DFT results

| compound | space group | system | functional | remark | volume per atom [A^3/atom] | experiment |
|---|---|---|---|---|---|---|
| monoclinic Cu₂Pt₃Fe₂ | C2/m, no. 12 | - | MACE-MPA-0 (machine-learned potential) | - | 13.7 | - |
| tetragonal Zn₂Mg₂Sr | I4/mmm, no. 139 | - | DFT-HSE06 | - | 24.8 | - |
| monoclinic SrBaGeS₄ | P2₁/m, no. 11 | - | DFT-HSE06 | - | 26.9 | - |
| ScTiMn4 | F-43m | spins parallel | BLYP | doubtful | 13.7 | - |
| orthorhombic MnCa₂O₃ | Immm, no. 71 | uniaxially strained by +1.2% along [010] | DFT-r2SCAN | - | 12.9 | - |
| rhombohedral Ni₇Ca₃SiGe | R3m, no. 160 | - | PET-OMat-S (machine-learned potential) | - | 15.1 | - |
| orthorhombic ordered CsCaAs₀.₂₅P₀.₂₅Sb₀.₅ | Aem2, no. 39 | P = 1.5 GPa | DFT-r2SCAN | - | 37.6 | - |
| C38H40Cl6N6O2S2 | P-1 | - | PET-OMAD-S+D3(BJ) (machine-learned potential) | doubtful: the cell isn't fully relaxed | 10.3 | volume 11.05 Å³/atom (173 K, diffraction) |
| cubic CoBaLiH₆ | F4̄3m, no. 216 | - | DFT-PBEsol | - | 11.2 | - |
| tetragonal NiV | P4/mmm, no. 123 | uniaxially strained by +1% along [001] | DFT-PBEsol | - | 11.5 | - |
| trigonal Fe₄MoTa | P3̄m1, no. 164 | - | EAM (force field) | - | 13.1 | - |
| tetragonal Ti₅Te₄ | I4/m, no. 87 | - | DFT-PBEsol | - | 23.1 | volume 21.65 Å³/atom (diffraction) |
| MgZr3P | Pm-3m | - | DFT-PBEsol | - | 23.1 | - |
| rhombohedral In₃Se₄ | R3̄m, no. 166 | - | r2SCAN+D3(BJ) | - | 25.2 | - |
| orthorhombic C₂N₂S₂Se | Pnma, no. 62 | P = 1 GPa | PET-OMat-S+D3(BJ) (machine-learned potential) | - | 17.8 | C2N2S2Se (Pnma) at ambient pressure: volume 20.39 Å³/atom (diffraction) |
| BaGa2Al2O7 | R32 | - | DFT-HSE06 | - | 18.2 | - |
| 1T-NbTe2 | P-3m1 | -2.4% uniaxial strain along [11-20] | HSE06+D3(BJ) | - | 23.8 | unstrained NbTe2 (C2/m): volume 26.20 Å³/atom (diffraction) |
| monoclinic C₂N₄O₄S₃ | C2/c, no. 15 | - | rVV10 | - | 14.8 | volume 15.61 Å³/atom (293 K, diffraction) |
| monoclinic ordered MnSi₀.₅Ge₀.₅ | P2₁, no. 4 | - | DFT-HSE06 | doubtful | 15.4 | - |
| HgZn3S3Te | R3m | - | N12 | - | 22.7 | - |
| wurtz-stannite CdAg₂SiS₄ | - | - | PET-OMAD-S (machine-learned potential) | - | 21.5 | - |
| monoclinic InZn₂Ba₂ | C2/c, no. 15 | - | DFT-PBEsol | - | 29.3 | - |
| tetragonal ordered InAs₀.₂₅Sb₀.₇₅ | I4̄2m, no. 121 | - | PET-OMat-S (machine-learned potential) | - | 34.7 | - |
| tetragonal Pb₂AgLaMg | I4̄m2, no. 119 | - | DFT-HSE06 | - | 27.2 | - |